Computed values

revTPSS predicts that a (010)-oriented surface of TaYO<sub>4</sub> (P2<sub>1</sub>/c) (7.4 Å thick) has a valence band maximum below the vacuum level of 7.43 eV.
rev-vdW-DF2 predicts that a two-dimensional crystal of PtSiSe2TeS (Cm) (1L) (remark: doubtful) has a valence band maximum below the vacuum level of 5.81 eV.
HSE06@PBE gives a (100)-oriented surface of AuRbI<sub>3</sub> (C2/m) (11.7 Å thick) a valence band maximum below the vacuum level of 5.59 eV.
DFT (PBEsol) predicts that a (001)-oriented surface of Cd<sub>2</sub>P<sub>3</sub>I (C2/c) (3.7 Å thick) has a valence band maximum below the vacuum level of 4.92 eV.
PBE+D3(BJ) gives an atomically thin sheet of Bi<sub>2</sub>Sb<sub>4</sub>Se<sub>6</sub>Te<sub>3</sub> (C2/m) (1L) a valence band maximum below the vacuum level of 5.50 eV.
WC predicts that a (10-10)-oriented surface of wurtzite InSb (11.9 Å thick) has a valence band maximum below the vacuum level of 4.45 eV. When InSb (F-43m) is measured, the ionisation energy is 4.77 eV (photothreshold).
r2SCAN meta-GGA gives a (110)-oriented surface of zinc-blende GaP (F-43m) (13.6 Å thick) a valence band maximum below the vacuum level of 5.54 eV. In experiments on it, the ionisation energy is 6.01 eV ((110) face).
HSE06@PBE gives a (010)-oriented surface of GeSiO<sub>4</sub> (Pmn2<sub>1</sub>) (8.7 Å thick) a valence band maximum below the vacuum level of 9.79 eV.
HSE06 hybrid DFT predicts that the (11-20) surface of CuPt-ordered In2PAs (R3m) (10.6 Å film) has a valence band maximum below the vacuum level of 5.38 eV.
DFT (PBEsol) predicts that the (110) surface of Ge3Si (C2/m) (3.8 Å film, hydrogen-capped) has a valence band maximum below the vacuum level of 5.45 eV.
PBE0@PBE gives an atomically thin sheet of GaInSe<sub>2</sub> (P-3m1) (N = 3 layers) (remark: doubtful) a valence band maximum below the vacuum level of 6.00 eV.
DFT (PBEsol) gives a (001)-oriented surface of rutile HfO<sub>2</sub> (4.8 Å thick) a valence band maximum below the vacuum level of 4.74 eV.
r2SCAN meta-GGA predicts that a (0001)-oriented surface of A-type Sc<sub>2</sub>O<sub>3</sub> (11.1 Å thick) has a valence band maximum below the vacuum level of 7.31 eV.
r2SCAN+D3(BJ) predicts that a sheet of Bi2Te3 (R-3m) (1 layer) has a valence band maximum below the vacuum level of 5.59 eV. Experiment gives Bi2Te3 (R-3m) an ionisation energy of 5.3 eV (photoemission threshold).
r2SCAN meta-GGA predicts that an atomically thin sheet of WSSe (P3m1) (N = 3 layers) (remark: doubtful) has a valence band maximum below the vacuum level of 5.83 eV.
DFT (PBE) predicts that a (10-10)-oriented surface of SnC (P6<sub>3</sub>mc) (6.2 Å thick hydrogen-passivated film) has a valence band maximum below the vacuum level of 4.63 eV.
DFT-LDA gives a sheet of InTe a valence band maximum below the vacuum level of 5.64 eV.
DFT-LDA predicts that an atomically thin sheet of MnCl<sub>3</sub> (P3<sub>2</sub>12) (N = 2 layers) (remark: not the ground state) has a valence band maximum below the vacuum level of 6.76 eV.
PBE+D4 predicts that a (101)-oriented surface of Bi<sub>2</sub>O<sub>2</sub>Se (I4/mmm) (7.5 Å thick) has a valence band maximum below the vacuum level of 4.76 eV. In experiments on Bi2O2Se (I4/mmm), the ionisation energy is 5.1 eV (n-type, valence band level).
DFT-LDA gives an atomically thin sheet of Sb<sub>2</sub>Se<sub>3</sub> (Pnma) (N = 2 layers) a valence band maximum below the vacuum level of 5.12 eV. In the lab, Sb2Se3 (orthorhombic, Pbnm setting, Pnma) shows an ionisation energy of 5.13 eV ((100) face, XPS valence band edge and secondary electron cut-off).
vdW-DF predicts that an atomically thin sheet of ZnMnCl<sub>4</sub> (C2/m) (1L) has a valence band maximum below the vacuum level of 6.44 eV.
DFT (PBEsol) predicts that the (001) surface of Al2SiO5 (Cmcm) (9.1 Å film) has a valence band maximum below the vacuum level of 7.98 eV.
DFT (PBE) gives an atomically thin sheet of HfS<sub>2</sub> a valence band maximum below the vacuum level of 6.42 eV.
DFT (PBE) gives a (010)-oriented surface of SnSi<sub>2</sub>CGe<sub>2</sub> (Cm) (3.7 Å thick) a valence band maximum below the vacuum level of 4.80 eV.
DFT-LDA gives an atomically thin sheet of Sn<sub>2</sub>GeSe<sub>6</sub> (R-3) (N = 3 layers) a valence band maximum below the vacuum level of 6.00 eV.
DFT (PBEsol) gives the (100) surface of InGa2PAs2 (I-4m2) (4.0 Å film) a valence band maximum below the vacuum level of 5.00 eV.
PW91 predicts that a (100)-oriented surface of rutile TiO<sub>2</sub> (9.2 Å thick) has a valence band maximum below the vacuum level of 7.75 eV. As measured, TiO2 (P42/mnm) has an ionisation energy of 8 eV ((110) face).
r2SCAN meta-GGA gives a (11-20)-oriented surface of MgLiH<sub>3</sub> (R3c) (7.4 Å thick) a valence band maximum below the vacuum level of 5.65 eV.
HSE06@PBE predicts that a sheet of Ga2SeS (P-3m1) (3 layers) (remark: doubtful) has a valence band maximum below the vacuum level of 6.10 eV.
RPBE+D3 gives a (11-20)-oriented surface of Al<sub>2</sub>NP (P3m1) (3.5 Å thick) a valence band maximum below the vacuum level of 5.62 eV.
DFT (PBEsol) gives a (11-20)-oriented surface of wurtzite BeTe (16.0 Å thick) a valence band maximum below the vacuum level of 5.25 eV.
DFT (PBE) gives Va<sub>Al</sub> (q = 0) in a sheet of Al<sub>2</sub>BN<sub>3</sub> (24-atom simulation cell) a valence band maximum below the vacuum level of 5.25 eV.